First-principles data

At the DFT (PBEsol) level, HgS4Zn3 in P3m1, trigonal shows a theoretical smallest direct gap of 0.829 eV.

At the GFN1-xTB (tight binding) level, alpha-Ga2O3 (-2% (0001) biaxial strain) (remark: without LO-TO splitting) shows a highest zone-center phonon frequency of 554 cm-1. Measurements on Ga2O3 (corundum, R-3c) find a highest zone-centre phonon of 686.7 cm⁻¹ (film, Raman scattering).

At the DFT (PBEsol) level, a sheet of Tl3Ga3S2Se4 shows an electron affinity of 4.65 eV.

According to PET-MAD-S 1.6 (machine-learned potential), Al8Cu3Ru in C222, orthorhombic (-1% (010) biaxial strain) has a volume of 14.7 Å³/atom.

According to MS2, AuF6SnTl in P3m1, trigonal has a theoretical band gap of 1.89 eV.

According to DFT (PBEsol), NiPd in P-3m1, trigonal has an elastic constant C12 of 165.3 GPa, an elastic constant C13 of 152.7 GPa, an elastic constant C33 of 313.8 GPa, an elastic constant C44 of 45.06 GPa, a largest spin moment on one atom of 0.786 μB and a Drude plasma energy (mean over directions) of 5.850 eV.

At the MACE-MPA-0 (machine-learned potential) level, FeNiPt2 in Pmmm, orthorhombic (uniaxially strained by -2.4% along [001]) shows an energy relative to the unstrained cell of 6.978 meV/atom and a uniaxial stress, positive in tension of -7.177 GPa.

At the DFT (PBEsol) level, BiS2 in C2/m (-1.6% uniaxial strain along [100]) shows a hole mass (harmonic mean over directions) of 0.296 m_e, an energy relative to the unstrained cell of 1.649 meV/atom and a uniaxial stress, positive in tension of -1.377 GPa.

At the r2SCAN meta-GGA level, Ta3V4ReO20 in Pm shows a net magnetic moment of 0.07 μB/atom.

According to DFT (PBE), N3Sc2Y in P-3m1, trigonal (uniaxially strained by +1% along [0001]) has a lowest optical phonon at the zone centre (negative if imaginary) of 139.8 cm⁻¹.

At the PBEsol+D3 level, Al2InN3 in P-3m1 shows a mean electron effective mass of 0.35 m_e.

At the MACE-MPA-0 (machine-learned potential) level, Ga2InN6Sc3 in Cm, monoclinic (-0.75% (001) biaxial strain) shows a volume of 11.0 Å³/atom.

According to r²SCAN+rVV10, Hf3NbSi8 in C222, orthorhombic (remark: doubtful: it includes the strain energy of another functional's geometry) has a formation energy of -0.52 eV/atom.

According to MACE-MPA-0 (machine-learned potential), HgO2Zn in Cmmm, orthorhombic (uniaxially strained by +3.6% along [100]) has a volume of 16.2 Å³/atom.

According to r2SCAN meta-GGA, PbSi5 in C2/m, monoclinic (remark: doubtful: it includes the strain energy of another functional's geometry) has a formation energy of 0.18 eV/atom.

According to DFT-LDA, MoSe4W in P-6m2, hexagonal (remark: without LO-TO splitting) has a highest zone-center phonon frequency of 356 cm-1.

According to GFN1-xTB (tight binding), fcc Cu has a longitudinal speed of sound in a polycrystal of 3.565 km/s, a transverse speed of sound in a polycrystal of 1.540 km/s and an elastic Debye temperature of 215.0 K. Experimentally, it has a longitudinal speed of sound of 4660 m/s, or 4.66 km/s (ultrasonic), a transverse speed of sound of 2.25 km/s (torsion wave in bar) and a Debye temperature of 315 K (fcc, mean value).

According to PET-OMat-S (machine-learned potential), MgPbSSe in P3m1, trigonal has a volume of 31.4 Å³/atom.

At the DFT (PBE) level, Ti4ZnPbC2 in P-6m2 (-2% uniaxial strain along [11-20]) (remark: doubtful: the average over energy may be far from the value at the Fermi level itself, and can even change the other way) shows a density of states within about 0.2 eV of the Fermi level of 0.476 states/eV per atom.

At the r2SCAN meta-GGA level, Hf2O8TiZr in R3m, rhombohedral (8 GPa) shows a change in volume of -2.799 %.

At the DFT (PBEsol) level, Mg2WB6 in P6/mmm shows a lattice constant a of 3.012 Å, a lattice constant c of 10.48 Å, a density of 5.995 g/cm³, a mean distance to the nearest neighbour of 1.970 Å, a shortest distance from Mg to its first shell of neighbours of 2.439 Å and a longest distance from Mg to its first shell of neighbours of 2.543 Å.

At the DFT (PBEsol) level, C2SiW in P3m1, trigonal shows a density of states within about 0.2 eV of the Fermi level of 0.390 states/eV per atom.

At the PBE+D3(BJ) level, PbFCl-type BaClF (biaxially strained by +2.4% in the (001) plane, cell otherwise fixed) shows a theoretical smallest direct gap of 5.491 eV.

At the PBE+D3 level, GaIn5N6 in P3m1, trigonal (uniaxially strained by -2.4% along [0001]) (remark: doubtful: the gap is so narrow that the bands may be crossed or inverted) shows a theoretical smallest direct gap of 0.095 eV.

According to DFT-LDA, AlGaN2 in Ima2, orthorhombic (remark: doubtful: it includes the strain energy of another functional's geometry) has an energy relative to the R3m order of -2.792 meV/atom.

According to SCAN, HfSe4Ti in P21/m, monoclinic (remark: doubtful: it includes the strain energy of another functional's geometry) has a formation energy of -1.23 eV/atom.

According to DFT (PBE), Pb6Se7Sn in I4/mmm, tetragonal (uniaxially strained by +1% along [001]) has a volume of 30.0 Å³/atom.

At the PET-OMat-S (machine-learned potential) level, Cs2I6PbSn in P4/m, tetragonal (remark: without LO-TO splitting) shows a highest zone-center phonon frequency of 107 cm-1.

According to GLLB-SC, Br6PbSnTl2 in P4/m, tetragonal (4 GPa) has a theoretical smallest direct gap of 1.028 eV.

At the DFT (PBEsol) level, Co2CrO6Pd3 in C2/m, monoclinic (+0.75% (001) biaxial strain) shows a net magnetic moment of 0.25 μB/atom.

According to r2SCAN meta-GGA, Al4Cu15 in P4/mmm, tetragonal (+3% (001) biaxial strain) has a strain normal to the (001) plane of -4.516 %.

According to DFT-LDA, Co5La in Cccm, orthorhombic (uniaxially strained by -3.6% along [010]) has a largest spin moment on one atom of 1.218 μB, an energy relative to the unstrained cell of 5.650 meV/atom and a uniaxial stress, positive in tension of -3.927 GPa. As measured, unstrained Co5La (P6/mmm) has an ordered moment of 1.6 μB (for Co, 293 K, time-of-flight neutron powder diffraction).